Simulation summary

According to DFT (r2SCAN), Sr<sub>4</sub>Sb<sub>2</sub>O in I-42d has a density of 3.57 g/cc, a ΔE vs. competing phases of 197 meV/atom and a cohesive energy per atom of 3.78 eV/atom.
At the DFT-PBEsol level, Zr<sub>8</sub>AgAl<sub>2</sub>Pb<sub>4</sub>N<sub>4</sub> in Pm shows a B<sub>0</sub> of 102 GPa.
According to DFT (r2SCAN), the (110) HfRuIrIn surface in F-43m has an E<sub>surf</sub> of 2.1 J m⁻².
At the r2SCAN+rVV10 level, KPdAs<sub>2</sub> in P2/m shows a B<sub>0</sub> of 39 GPa.
At the r2SCAN+rVV10 level, Mg<sub>2</sub>ScSbN<sub>4</sub> in C2/c shows an E<sub>form</sub> of -1.0 eV/atom.
According to hybrid DFT (HSE06), La2WN4 in Aea2 has a theoretical bandgap of 1.7 eV.
At the DFT (r2SCAN) level, NiHg in Pm-3m shows a density of 14.30 g/cc, a cohesive energy per atom of 2.33 eV/atom and a density of states at the Fermi energy of 0.578 per eV per atom. Experiment gives NiHg (AuCu (L1_0) type, P4/mmm) a density of 15.4 g/cm³ (X-ray density, X-ray diffraction).
At the DFT (r2SCAN) level, Ta<sub>2</sub>Re in I4/mmm shows an E<sub>form</sub> of -0.4 eV/atom.
According to DFT (r2SCAN), HfTa2Co2CuInSn2 in P3m1 has an E<sub>form</sub> of -0.2 eV/atom.
At the hybrid DFT (HSE06) level, HgGaS<sub>2</sub>Cl in I-4 shows a theoretical lowest direct bandgap of 2.49 eV.
According to DFT (r2SCAN), AlHf4N3 in P-6m2 has a magnetic moment per atom of 0.0 μB/atom.
According to DFT (r2SCAN), K<sub>4</sub>Te<sub>2</sub>S in P4<sub>2</sub>/mcm has an E<sub>form</sub> of -1.1 eV/atom.
At the DFT (r2SCAN) level, MnN in P4/mmm shows a B<sub>0</sub> of 128 GPa. When MnN (I4/mmm) is measured, the bulk modulus is 173 GPa (powder, X-ray diffraction in a diamond anvil cell).
According to DFT (r2SCAN), Y(SeH)Se in Pmn2<sub>1</sub> has an E<sub>form</sub> of -1.3 eV/atom.
At the r2SCAN+U+rVV10 level, Ag<sub>3</sub>Co<sub>3</sub>TiO<sub>8</sub> in P2/m shows a density of 6.80 g/cc.
According to hybrid DFT (HSE06), SrBr2 in Pa-3 has a theoretical bandgap of 5.6 eV.
According to a search for surface states (r2SCAN), ZnAl<sub>2</sub>P<sub>2</sub>S in Pmn2<sub>1</sub> has a theoretical combined extension of occupied and unoccupied surface states into the gap of 0.09 eV, a theoretical extent of occupied surface states into the band gap of 0.00 eV and a theoretical band gap narrowing due to unoccupied surface states of 0.09 eV.
According to an estimate of Ce³⁺'s light (PBEsol ΔSCF and a learned potential's force constants, scaled to measurement), La<sub>2</sub>YB<sub>3</sub>O<sub>9</sub> in C2/c has an estimated photon energy of 5d → 4f emission from trivalent cerium of 3.36 eV.
At the a fit to the RPA's screening (on r2SCAN's bands) level, Sr3C4Te in C2/m shows a range-separation parameter of the model dielectric function of 1.24 Å⁻¹.
At the DFT (r2SCAN) level, Mg<sub>3</sub>Mo<sub>2</sub>F<sub>12</sub> in P-42<sub>1</sub>m shows a density of 3.87 g/cc, a ΔE vs. competing phases of 42 meV/atom and a cohesive energy per atom of 4.79 eV/atom.
At the DFT (r2SCAN) level, the (10-110) surface of SrZr4CN4 in R-3m (remark: on (1 0 −1 10), N next to Sr, H to N) shows a r2SCAN energy of NH<sub>3</sub> fragments coadsorbed on neighboring sites of -1.35 eV.
According to hybrid DFT (HSE06), HgZn<sub>3</sub>S<sub>4</sub> in P-43m has a theoretical lowest direct bandgap of 2.44 eV.
According to r2SCAN+rVV10, a neutral I vacancy in Sr2BiI in R-3m (I-rich) has a defect formation energy of 3.8 eV.
According to DFT (r2SCAN), MgCdZn<sub>2</sub>S<sub>4</sub> in I-4 has an E<sub>form</sub> of -1.1 eV/atom.